Sn2Si3 (Imm2) (at 6 GPa) was studied in r2SCAN (remark: without LO-TO splitting), where its maximum zone-center phonon frequency (no LO-TO splitting) equals 484 cm^-1.
Within PBEsol, AlCu2 (P21/m) (remark: without LO-TO splitting) is found to have a maximum zone-center phonon frequency (no LO-TO splitting) of 326 cm^-1.
Within PBEsol, Ba2RuRhGe2 (P-4m2) (+0.5% uniaxial strain along [100]) (remark: without LO-TO splitting) is found to have a maximum zone-center phonon frequency (no LO-TO splitting) of 256 cm^-1.
Within PBEsol, Ca3NBi (P63/mmc) (on the lattice of Ca3NSb) (remark: without LO-TO splitting) is found to have a maximum zone-center phonon frequency (no LO-TO splitting) of 603 cm^-1.
Within PET-OMat-S (machine-learned potential), W2IrNi (Pmm2) (+1.5% uniaxial strain along [100]) (remark: without LO-TO splitting) is found to have a maximum zone-center phonon frequency (no LO-TO splitting) of 210 cm^-1.
Al4InP2N3 (R3m) was studied in PBEsol (remark: without LO-TO splitting), where its maximum zone-center phonon frequency (no LO-TO splitting) equals 734 cm^-1.
WC-type zirconium monotelluride (+0.75% uniaxial strain along [11-20]) was studied in CHGNet 0.3.0 (machine-learned potential) (remark: doubtful: it relaxed to a cell whose proportions differ from the given one's by over 8%; without LO-TO splitting), where its maximum zone-center phonon frequency (no LO-TO splitting) equals 151 cm^-1.
Within PET-OMat-S (machine-learned potential), SnInPdBa (R3m) (remark: without LO-TO splitting) is found to have a maximum zone-center phonon frequency (no LO-TO splitting) of 145 cm^-1.
Within HSE06, BaHOBr (P63mc) (on the lattice of SrHOBr) (remark: without LO-TO splitting) is found to have a maximum zone-center phonon frequency (no LO-TO splitting) of 3817 cm^-1.
CoFe2 (P-3m1) (-1.5% biaxial strain in the (0001) plane) was studied in r2SCAN (remark: without LO-TO splitting), where its maximum zone-center phonon frequency (no LO-TO splitting) equals 313 cm^-1.
Within r2SCAN, RhLaP (I41md) (-2.4% uniaxial strain along [110], other dimensions held) (remark: without LO-TO splitting) is found to have a maximum zone-center phonon frequency (no LO-TO splitting) of 333 cm^-1.
Within MACE-MPA-0 (machine-learned potential), GaIn5N5As (P3m1) (remark: without LO-TO splitting) is found to have a maximum zone-center phonon frequency (no LO-TO splitting) of 585 cm^-1.
Experiment gives unstrained BN (hexagonal, AA' stacking, P63/mmc) a highest zone-centre phonon of 1366 cm⁻¹ (Raman spectroscopy). BN (boron nitride) (Fmm2) (+6.75% shear strain between [001] and [100]) was studied in LDA (remark: without LO-TO splitting), where its maximum zone-center phonon frequency (no LO-TO splitting) equals 1415 cm^-1.
W3Mo (Immm) (-1% biaxial strain in the (010) plane) was studied in r2SCAN (remark: without LO-TO splitting), where its maximum zone-center phonon frequency (no LO-TO splitting) equals 264 cm^-1.
Within LDA, PbSrSe2 (P4/mmm) (remark: without LO-TO splitting) is found to have a maximum zone-center phonon frequency (no LO-TO splitting) of 164 cm^-1.
Ag2AsS3 (Imm2) was studied in HSE06 (remark: doubtful: it relaxed to a cell whose proportions differ from the given one's by over 8%; without LO-TO splitting), where its maximum zone-center phonon frequency (no LO-TO splitting) equals 397 cm^-1.
Within MACE-MPA-0 (machine-learned potential), Sb3Al3N2As4 (P3m1) (remark: without LO-TO splitting) is found to have a maximum zone-center phonon frequency (no LO-TO splitting) of 513 cm^-1.
Z-phase CrTaN (P4/nmm) (+0.5% biaxial strain in the (100) plane) was studied in PBEsol (remark: without LO-TO splitting), where its maximum zone-center phonon frequency (no LO-TO splitting) equals 589 cm^-1.
AlPO4 (aluminum phosphate) (P21) (+2.4% biaxial strain in the (001) plane) was studied in PET-OMat-S (machine-learned potential) (remark: without LO-TO splitting), where its maximum zone-center phonon frequency (no LO-TO splitting) equals 1243 cm^-1.
Within PET-MAD-S 1.6 (machine-learned potential), Zr2CuAl (I4/mmm) (remark: without LO-TO splitting) is found to have a maximum zone-center phonon frequency (no LO-TO splitting) of 339 cm^-1.
Al5P2As2Sb (Imm2) was studied in PBEsol (remark: without LO-TO splitting), where its maximum zone-center phonon frequency (no LO-TO splitting) equals 424 cm^-1.
CsKSb2SSe3 (P1) (-1.5% biaxial strain in the (001) plane) was studied in r2SCAN (remark: without LO-TO splitting), where its maximum zone-center phonon frequency (no LO-TO splitting) equals 322 cm^-1.
Within PBEsol, BaSnF6 (Fm-3m) (-1.6% biaxial strain in the (001) plane) (remark: without LO-TO splitting) is found to have a maximum zone-center phonon frequency (no LO-TO splitting) of 603 cm^-1.
Al3Cu4Ti (I4/mmm) was studied in PBEsol (remark: without LO-TO splitting), where its maximum zone-center phonon frequency (no LO-TO splitting) equals 337 cm^-1.